First-principles data

When GaAl3N2P2 (Cmm2, No. 35) is calculated with r2SCAN+D3(BJ)+SOC, the volume per atom is 15 Å^3/atom.
In the lab, SiP (Cmc21) shows a volume of 20.64 Å³/atom (293 K, diffraction). When SiP (R3m, No. 160) is calculated with rev-vdW-DF2, the volume per atom is 20 Å^3/atom.
In the lab, NbPtSi (Pnma) shows a volume of 15.00 Å³/atom (diffraction). We ran TPSS on NbPtSi (P4/nmm, No. 129) and found that its volume per atom is 16 Å^3/atom.
In the lab, unstrained V3Ir (Pm-3n) shows a volume of 13.70 Å³/atom (diffraction). When A15 V3Ir (under biaxial strain of +1.2% in the (111) plane) is calculated with HSE06, the volume per atom is 13 Å^3/atom.
We ran PET-OMat-S (machine-learned potential) on Cu2GeSeTe2 (Cmc21) and found that its volume per atom is 26 Å^3/atom.
When TiAu4 (I4/m, No. 87) is calculated with EAM (force field), the volume per atom is 17 Å^3/atom.
We ran PET-MAD-S 1.6+D3(BJ) (machine-learned potential) on Zn2AgInTe4 (I-42m) and found that its volume per atom is 31 Å^3/atom.
When ZrSn2S4Se2 (P3m1, No. 156) (under 3 GPa) is calculated with r2SCAN+D3(BJ), the volume per atom is 22 Å^3/atom.